NiAl5 (#123)
functional: SevenNet-l3i5 (machine-learned potential)
incompressibility: 105 GPa

ScSe (#194), keeping the ScTe lattice
functional: GGA-PBEsol
density of states within about 0.2 eV of the Fermi energy: 0.857 states/eV per atom
avg. Fermi velocity v_F: 3.008 10⁵ m/s
Voigt–Reuss–Hill shear modulus: 27.64 GPa
Young's modulus (Voigt–Reuss–Hill average): 63.72 GPa
C11: 60.33 GPa
C12: 1.30 GPa

zincblende BP (#216), at a pressure of 6 GPa
functional: GGA-PBEsol
directionally averaged lattice thermal conductivity κ_L at 300 K: 611.9 W/(m K)
average κ_L at 300 K (isotopically pure): 698.5 W/(m K)
experiment: BP (zincblende, F-43m) at ambient pressure: thermal conductivity 4.6 W/(cm K), or 460 W/(m K)

InSn3 (I4/mmm)
functional: r²SCAN
formation energy per atom: 0.17 eV per atom

argutite (GeO2)
functional: GGA-PBEsol
atomic volume: 9.4 Å³/atom
experiment: volume 9.23 Å³/atom (diffraction)

ordered Hg0.5Cd0.5S (#156)
functional: Stillinger-Weber (force field)
atomic volume: 25.0 Å³/atom

K3AuO (Pm-3m), -0.5% biaxial strain in the (001) plane
functional: GGA-PBEsol
atomic volume: 27.8 Å³/atom
experiment: unstrained K3AuO (Pm-3m): volume 28.78 Å³/atom (diffraction)

ordered Mg0.5Hg0.5Se (#115)
functional: DFT-LDA
C33: 55.86 GPa
C44: 17.44 GPa
Poisson's ratio from the Hill-averaged bulk and shear moduli: 0.394
speed of sound (longitudinal, polycrystalline): 3.467 km s⁻¹
polycrystalline transverse sound velocity: 1.453 km s⁻¹
θ_D from elastic constants: 163.3 K

MgCN2 (#166)
functional: GW (G0W0@PBE)
calculated smallest valence-to-conduction band gap at the same k-point: 6.612 eV

Ag2CuAl (#156)
functional: EAM (force field)
C44: 24.61 GPa
Poisson's ratio from the Hill-averaged bulk and shear moduli: 0.364
speed of sound (longitudinal, polycrystalline): 4.298 km s⁻¹
polycrystalline transverse sound velocity: 1.985 km s⁻¹
θ_D from elastic constants: 265.2 K

NaCl-type CaTe
functional: r²SCAN
atomic volume: 32.6 Å³/atom
experiment: volume 31.93 Å³/atom (diffraction)

L21 ZrCu2Al
functional: SevenNet-l3i5 (machine-learned potential)
incompressibility: 134 GPa